* Hf3O8Zr in Amm2, +3% biaxial strain parallel to (001), zero out-of-plane strain: optB88-vdW computed direct band gap 4.042 eV
* V5Zr4 in I4/mmm, spin-unpolarized: DFT-HSE06 computed energy gap 0.00 eV
* USAs in P4/nmm: DFT-r2SCAN atomic volume 21.4 Å³ per atom; vs measured: volume = 20.18 Å³/atom (diffraction)
* Ga5N2Sb3 in Cm: DFT-r2SCAN atomic volume 20.6 Å³ per atom
* C10H14O4Pt in P-1: r²SCAN+rVV10 atomic volume 9.0 Å³ per atom; vs measured: volume = 9.54 Å³/atom (200 K, diffraction)
* Zr12In2SnBi in Fm-3: PET-MAD-S 1.6 (machine-learned potential) (remark: without LO-TO splitting) top zone-centre optical mode 198 1/cm
* AgAl2Cu2Rh3 in Pmmm, uniaxial strain ∥ [010]: +1.6%, transverse dimensions constant: AM05 DOS within ~0.2 eV of E_F 0.378 states/eV per atom
* Hg4Se2Te3Zn in I-4m2: SevenNet-l3i5 (machine-learned potential) elastic stiffness constant C44 17.47 GPa, isotropic Poisson ratio (VRH) 0.354, aggregate compressional wave velocity V_P 2.812 km/s, shear sound speed (polycrystalline) 1.337 km/s, θ_D from the mean sound velocity 139.7 K
* SSeTi in I212121, uniaxially strained by +2% along [010]: DFT-r2SCAN direction-averaged hole mass m_h (harmonic mean) 1.024 m₀, energy difference ΔE with respect to the unstrained lattice 0.323 meV atom⁻¹, uniaxial stress σ (positive in tension) 0.296 GPa
* CdSeSnTe in P4/mmm, P = 1 GPa: DFT-PBEsol computed energy gap 0.00 eV
* Ge3VW4 in I4/mcm, constrained to the VW4Si3 lattice: DFT-r2SCAN DOS within ~0.4 eV of E_F 0.470 states/eV per atom
* AsSe5Zr4 in C2/m, +2.4% biaxial strain parallel to (001), zero out-of-plane strain: DFT-r2SCAN DOS within ~0.2 eV of E_F 0.414 states/eV per atom, energy difference ΔE with respect to the unstrained lattice 14.30 meV atom⁻¹, direction-averaged in-plane stress σ_ip (positive for tension) 3.807 GPa
* Ta2Sn in I4/mmm: DFT-r2SCAN DOS within ~0.2 eV of E_F 0.384 states/eV per atom, mean magnitude of the group velocity on the Fermi surface 5.512 10⁵ m/s, arithmetic mean of the Voigt and Reuss shear moduli 91.04 GPa, isotropic Young's modulus in the Voigt–Reuss–Hill (VRH) scheme 233.1 GPa, elastic stiffness constant C11 260.2 GPa, elastic stiffness constant C12 144.9 GPa
* TiSe (titanium monoselenide) in P63/mmc: DFT-PBEsol (remark: doubtful) mean magnitude of the group velocity on the Fermi surface 2.528 10⁵ m/s
* SiH4 (monosilane) in C2/c, P = 2 GPa: rev-vdW-DF2 onset energy of strong light absorption (abs. coeff. 10/μm) 6.257 eV, optical reflectivity at a wavelength of 589 nm 8.873 %, refractive index n (λ = 589 nm) 1.849, Im(ñ) at 589 nm 0.000, refractive index n (λ = 193 nm) 3.065, Im(ñ) at 193 nm 0.291
* guanajuatite (bismuth triselenide): DFT-PBEsol electron band mass 0.19 m₀; vs measured: Bi2Se3 (trigonal, R-3m): electron mass = 0.15 m_e (density-of-states)
* Ge4Si5Sn in Imm2, P = 2 GPa: PET-OMat-S (machine-learned potential) atomic volume 22.4 Å³ per atom
* CIn2N2O2 in P63/mmc: DFT-PBEsol (remark: doubtful) direction-averaged hole mass m_h (harmonic mean) 1.316 m₀
* SSeSn2 in Pmc21: GLLB-SC direction-averaged hole mass m_h (harmonic mean) 0.521 m₀
* AlLaO6ScY in R3: DFT-PBEsol arithmetic mean of the Voigt and Reuss shear moduli 88.71 GPa, isotropic Young's modulus in the Voigt–Reuss–Hill (VRH) scheme 226.3 GPa, elastic stiffness constant C11 328.7 GPa, elastic stiffness constant C12 133.1 GPa, elastic stiffness constant C13 89.78 GPa
* AsFeP in P2/m, constrained to the RuAsP lattice: DFT-HSE06 average nearest-neighbor distance 2.370 Å, ⟨d⟩ from the Fe site to its 6 NNs 2.387 Å
* cubic perovskite BaO3V, uniaxially strained by -3% along [111]: MACE-MPA-0 (machine-learned potential) energy difference ΔE with respect to the unstrained lattice 9.685 meV atom⁻¹, uniaxial stress σ (positive in tension) -8.128 GPa
* PdTa in P4/nmm, +3% biaxial strain parallel to (001), zero out-of-plane strain: DFT-PBEsol DOS within ~0.2 eV of E_F 0.577 states/eV per atom, mean magnitude of the group velocity on the Fermi surface 4.282 10⁵ m/s, energy difference ΔE with respect to the unstrained lattice 41.60 meV atom⁻¹, direction-averaged in-plane stress σ_ip (positive for tension) 13.26 GPa
* Fr2LiNaTe2 in P-4m2: PET-MAD-S 1.6 (machine-learned potential) ΔH_f -1.16 eV/atom
* Sn2Ge5Te7 in R-3m: DFT (LDA) (remark: doubtful: the gap is so narrow that the bands may be crossed or inverted) computed direct band gap 0.017 eV
* Br4NbOTl in C2, (010) plane strained biaxially by +0.8%: DFT-HSE06 computed energy gap 1.84 eV
* C5Hf4Ta in I4/m: DFT-HSE06 DOS within ~0.2 eV of E_F 0.136 states/eV per atom
* CoNi5Al in I4mm: DFT-r2SCAN ΔH_f -0.14 eV/atom
* Co2Cr in Cmcm, +2% biaxial strain parallel to (001), zero out-of-plane strain: DFT-r2SCAN DOS within ~0.2 eV of E_F 1.110 states/eV per atom, energy difference ΔE with respect to the unstrained lattice 16.98 meV atom⁻¹, direction-averaged in-plane stress σ_ip (positive for tension) 12.45 GPa
* chalcostibite CuSbS2 in Pnma, -3.6% uniaxial strain along [010]: DFT-HSE06 first-shell Sb bond distance (max.) 2.546 Å, mean strain normal to the load axis 0.997 %
* C5H4N2O3S2 in P-1, (001) plane strained biaxially by -2.4%: HSE06+D3(BJ) (remark: doubtful) direction-averaged hole mass m_h (harmonic mean) 1.709 m₀
* CdCsN3O6 in R3: GW (G₀W₀@PBE) computed direct band gap 5.109 eV